Simulation summary

| crystal | symmetry | system | theory | remark | result | experiment |
|---|---|---|---|---|---|---|
| VHg | P21/m | - | PBEsol | - | mean Fermi velocity 2.756 10⁵ m/s | - |
| orthorhombic Co1 Ir2 Ni3 Pd2 Si4 | Fmm2 | Fmm2 order | r²SCAN | - | volume 12.3 Å³/atom | - |
| NaLiNb2Te4 | P-3m1 | - | PBEsol | - | bulk modulus 53 GPa | - |
| Ba2HfOS3 | Immm | - | GW (G0W0 from r2SCAN) | - | calculated smallest direct gap 3.082 eV | - |
| HT-LiCoO2 | - | - | PET-MAD-S 1.6+D3(BJ) (machine-learned potential) | without LO-TO splitting | highest zone-center phonon 607 cm-1 | highest zone-centre phonon 595 cm⁻¹ (rhombohedral layered, Raman spectroscopy) |
| tetragonal Cd1 Na2 S4 Si1 | I-42m | - | PBEsol | - | lowest optical phonon at the zone centre (negative if imaginary) 59.38 cm⁻¹; mean electronic relative permittivity 4.353; long-wavelength refractive index (mean over directions) 2.086; birefringence (extraordinary less ordinary index) -0.249 | - |
| delafossite AgInO2 | R-3m | - | SevenNet-l3i5 (machine-learned potential) | - | shear modulus (Hill average) 28.39 GPa; Young's modulus (Hill average) 78.47 GPa; elastic constant C11 152.1 GPa; elastic constant C12 71.04 GPa; elastic constant C13 78.46 GPa; elastic constant C33 275.3 GPa | - |
| CaMgNiGa2 | P4/mmm | at 3 GPa | LDA | - | volume 18.2 Å³/atom | - |